Task: estimate the r²SCAN result for monoclinic Pd8Cu2Ag (C2/m).
Answer: average Bader charge of Pd -0.09 e, average Bader charge of Cu 0.28 e and average Bader charge of Ag 0.14 e

Q: What does r2SCAN+U give for monoclinic ilvaite CaFe3Si2O8(OH)?
A: The me* along a is 3.9 m_e.

Q: What does r²SCAN give for monoclinic Ba2GaSn3 (Cm)?
A: The electron occupation of the 5p subshell per barium atom is 6.0, the band center ε_5p − EF of occupied Ba states is -13.93 eV, the electron occupation of the 4s subshell per gallium atom is 1.4, the band center ε_4s − EF of occupied Ga states is -6.07 eV, the electron occupation of the 4p subshell per gallium atom is 2.5 and the band center ε_4p − EF of occupied Ga states is -2.45 eV.

Task: estimate the r2SCAN+rVV10 result for C24H32Cl12N6O2Pd3 (P-1).
Answer: electron occupation of the 2p subshell per nitrogen atom 3.3, occupied N 2p band center relative to the valence band maximum -7.78 eV, electron occupation of the 1s subshell per hydrogen atom 0.6, occupied H 1s band center relative to the valence band maximum -7.21 eV, electron occupation of the 4d subshell per palladium atom 8.8 and occupied Pd 4d band center relative to the valence band maximum -1.65 eV

Task: estimate the r²SCAN result for GdY3(PO4)4 (Cm).
Answer: bulk elastic modulus 148 GPa

Q: What does r2SCAN shifted to the HSE06 gap give for 6H-SiC (P63mc)?
A: The RI at 589 nm (polarization ⊥ c) is 2.56 and the n (E ∥ c, λ = 589 nm) is 2.60.
In experiments on it, the refractive index is 2.65 (6-layer polytype, at 589.3 nm, in the basal plane) and the refractive index is 2.68 (6H, at 620 nm, along c, 293 K).

Task: estimate the r²SCAN result for tetragonal Sr2MgIr4Sn3 (P-4m2).
Answer: magnitude of the Mg quadrupole coupling constant 2.11 MHz and highest NQR transition frequency for Mg 0.633 MHz

Q: What does r²SCAN give for tetragonal Ti6CON (P42nm)?
A: The interband ε2 averaged over 800–2500 nm is 27.

Task: estimate the r2SCAN+rVV10 result for trigonal RbZnSbBr6 (P312).
Answer: average Bader charge of Rb 0.86 e, average Bader charge of Zn 1.11 e, average Bader charge of Sb 1.44 e and average Bader charge of Br -0.57 e

Task: estimate the r2SCAN shifted to the HSE06 gap result for Li2SeO4 (R-3).
Answer: threshold energy for direct absorption of 1 per micrometer 6.73 eV, computed absorption threshold measured from the band-gap energy 0.46 eV, threshold energy for direct absorption of 10 per micrometer 7.26 eV, optical absorption coefficient for vertical transitions at a wavelength of 589 nm 0.00 per μm and ideal solar cell efficiency for a 0.5 μm thick absorber with direct absorption only 0.0 %

Task: estimate the r²SCAN result for cubic ScRh3 (Pm-3m).
Answer: electron occupation of the 3d subshell per scandium atom 1.8, band center ε_3d − EF of occupied Sc states -2.58 eV, electron occupation of the 4d subshell per rhodium atom 8.3 and band center ε_4d − EF of occupied Rh states -2.54 eV

Q: What does r2SCAN shifted to the HSE06 gap give for trigonal NaAgRuF6 (P-31c)?
A: The RI at 589 nm (polarization ⊥ c) is 1.90 and the n (E ∥ c, λ = 589 nm) is 1.85.

Q: What does r²SCAN give for Ta6Nb5Au (Immm)?
A: The electron occupation of the 5d subshell per tantalum atom is 4.0, the band center ε_5d − EF of occupied Ta states is -1.80 eV, the electron occupation of the 4d subshell per niobium atom is 4.3, the band center ε_4d − EF of occupied Nb states is -1.79 eV, the electron occupation of the 5d subshell per gold atom is 9.4 and the band center ε_5d − EF of occupied Au states is -5.71 eV.

Task: estimate the r²SCAN result for trigonal Rb3LiCu2F9 (P-3m1).
Answer: hole effective mass mh* in the (001) plane 12 m_e and hole effective mass along the c axis 34 m_e

Q: What does r²SCAN give for tetragonal VMnIrGa (I-4m2)?
A: The free-carrier plasma energy without interband screening is 3.73 eV, the lowest of the three principal unscreened plasma energies is 3.33 eV, the lowest-energy plasmon is 18.99 eV, the absorptance averaged over the solar spectrum in the opaque limit is 42 %, the visible light transmittance of a 10 nm film is 18 % and the spectral width of the hyperbolic regime is 0.00 eV.

Task: estimate the HSE06 result for Rb2MgSnS4 (I-4).
Answer: computed minimum direct band gap 3.58 eV, computed band gap including spin-orbit coupling 3.58 eV and computed spin-orbit-corrected direct band-gap energy 3.58 eV

Q: What does r²SCAN give for hexagonal Y3AuAl3Sn2 (P-62m)?
A: The free-carrier plasma energy without interband screening is 3.53 eV, the lowest of the three principal unscreened plasma energies is 2.85 eV, the lowest-energy plasmon is 14.22 eV, the absorptance averaged over the solar spectrum in the opaque limit is 45 %, the visible light transmittance of a 10 nm film is 20 % and the spectral width of the hyperbolic regime is 0.00 eV.

Q: What does r²SCAN give for monoclinic Na2YInO4 (P2/m)?
A: The electron m* at 3° relative to the a axis is 0.32 m_e, the me* along b is 0.33 m_e and the conduction-band effective mass at 3° from the normal to the (001) plane is 0.44 m_e.

Task: estimate the r²SCAN result for tetragonal BaY4Ag5 (P4/mmm).
Answer: L* (CIELAB colour) 67, CIELAB a* 6, b* (CIELAB color) -2 and CIELAB chroma C* 6

Task: estimate the r²SCAN result for monoclinic NiPt8Au2 (C2/m).
Answer: Drude plasma frequency 3.58 eV, √⟨v_F²⟩ 2.82 ×10⁵ m/s, ρ0λ product 13.0 ×10⁻¹⁶ Ω m², minimum plasma energy ħω_p 3.11 eV, maximum Drude plasma frequency 3.89 eV and figure of merit ρλ along the optimal transport axis 10.9 ×10⁻¹⁶ Ω m²

Q: What does r²SCAN give for monoclinic Ni2CuZn8 (C2/m)?
A: The N_3d(EF) of Ni in states/(eV·Ni atom) is 0.52, the N_3d(EF) of Cu in states/(eV·Cu atom) is 0.067 and the N_3d(EF) of Zn in states/(eV·Zn atom) is 0.007.

Q: What does r²SCAN give for rhombohedral CaNiCuSi (R3m)?
A: The Drude plasma frequency is 5.31 eV, the √⟨v_F²⟩ is 6.97 ×10⁵ m/s, the ρ0λ product is 13.2 ×10⁻¹⁶ Ω m², the minimum plasma energy ħω_p is 1.88 eV, the maximum Drude plasma frequency is 6.37 eV and the figure of merit ρλ along the optimal transport axis is 9.40 ×10⁻¹⁶ Ω m².

Q: What does r²SCAN give for Ba3Sc4O9 (R-3)?
A: The ⟨V_Bader⟩(Ba) is 23.2 Å3, the ⟨V_Bader⟩(Sc) is 8.5 Å3 and the ⟨V_Bader⟩(O) is 14.1 Å3.

Q: What does r²SCAN give for tetragonal Mg2Ir5InB2 (P4/mbm)?
A: The computed bandgap is 0.00 eV.